Calculated properties

## Sr2PtO2S2 (Imm2, No. 44), at 3 GPa
r2SCAN+rVV10 results
remark: doubtful
electronic density of states near the Fermi level (within about 0.2 eV): 0.072 states/eV per atom

## ZrTiH4 (C2/m, No. 12), -2% biaxial strain in the (001) plane
PBE results
d_max from Zr to its first coordination shell: 2.111 Å
(001) out-of-plane strain: 3.289 %

## KYZr2O6 (P4/mmm, No. 123)
r²SCAN results
calculated smallest direct gap: 3.572 eV

## Si7C (P-43m, No. 215), +3% uniaxial strain along [001]
PBE results
volume: 17.8 Å3/atom

## Al4N3As (Pmm2, No. 25), on the lattice of Ga4N3As
r²SCAN results
remark: doubtful: the k-mesh, or the interpolation on it, may be too coarse
electronic density of states near the Fermi level (within about 0.2 eV): 0.101 states/eV per atom

## SnSi2CGe2 (P3m1), -3% uniaxial strain along [0001]
PBEsol results
remark: doubtful
electronic density of states near the Fermi level (within about 0.4 eV): 0.129 states/eV per atom

## GaNbSe4 (P2/m, No. 10), +0.8% biaxial strain in the (100) plane
PBEsol results
electronic density of states near the Fermi level (within about 0.2 eV): 0.371 states/eV per atom

## WReO6 (P4/mmm, No. 123)
PET-OMAD-S (machine-learned potential) results
Debye temperature (elastic): 584.6 K

## BaCdAsF (P4/nmm, No. 129), +2% uniaxial strain along [001]
MACE-MPA-0 (machine-learned potential) results
volume: 24.9 Å3/atom

## In3AsSb2 (I4/mmm, No. 139), -1.5% biaxial strain in the (001) plane
SevenNet-0 (machine-learned potential) results
volume: 26.7 Å3/atom

## CuAlCr2Te6 (R3, No. 146)
MACE-MPA-0 (machine-learned potential) results
remark: without LO-TO splitting
top zone-centre optical mode: 203 1/cm

## TaNbCN (P4/mmm, No. 123), -1.2% biaxial strain in the (001) plane
PBE results
electronic density of states near the Fermi level (within about 0.2 eV): 0.381 states/eV per atom
Fermi-surface average of v_F: 8.663 10⁵ m/s
energy relative to the unstrained structure: 8.353 meV per atom
average in-plane stress (tensile positive): -10.01 GPa

## CdHgSSe (P3m1, No. 156)
PBEsol results
lowest optical phonon frequency at Γ (imaginary shown as negative): 28.19 1/cm

## InGaSe2 (P-6m2)
PBE+D3(BJ) results
calculated band gap E_g: 0.47 eV

## HgZnSTe (R3m, No. 160)
Stillinger-Weber (force field) results
volume: 26.0 Å3/atom

## SI (Aea2, No. 41)
r2SCAN+D3(BJ) results
hole effective mass (harmonic mean over directions): 0.651 m₀

## TiTa2Nb2N5 (C2/m, No. 12)
r2SCAN+SOC results
calculated band gap E_g: 0.00 eV

## Sr2NCl (strontium nitride chloride) (R-3m, No. 166), -4.5% biaxial strain in the (0001) plane
PBE results
volume: 22.1 Å3/atom
experimental value: unstrained Sr2NCl (R-3m): volume = 22.81 Å³/atom (diffraction)

## tetragonal PTO, at 4 GPa
r²SCAN results
remark: doubtful
effective mass of electrons: 0.78 m₀

## CoNi2TeO6 (R3), +4.5% shear strain between [11-20] and [0001]
PBE results
magnetization M: 0.30 μ_B/atom

## WMo (Cmme, No. 67), -0.75% biaxial strain in the (001) plane
SevenNet-0 (machine-learned potential) results
energy relative to the unstrained structure: 1.150 meV per atom
average in-plane stress (tensile positive): -1.621 GPa

## BaCdSb2 (I4/mmm, No. 139), -1.5% biaxial strain in the (001) plane
PET-OMAD-S (machine-learned potential) results
energy relative to the unstrained structure: 3.885 meV per atom
average in-plane stress (tensile positive): -1.399 GPa

## KCr3O8 (C2/m, No. 12), -2% uniaxial strain along [001]
PBEsol results
magnetization M: 0.25 μ_B/atom

## wurtzite GaP (P63mc)
PBE results
formation energy: -0.41 eV per atom
experimental value: GaP (sphalerite, F-43m): formation enthalpy = -24.9 kcal/mol (298 K, from cell with black phosphorus, emf)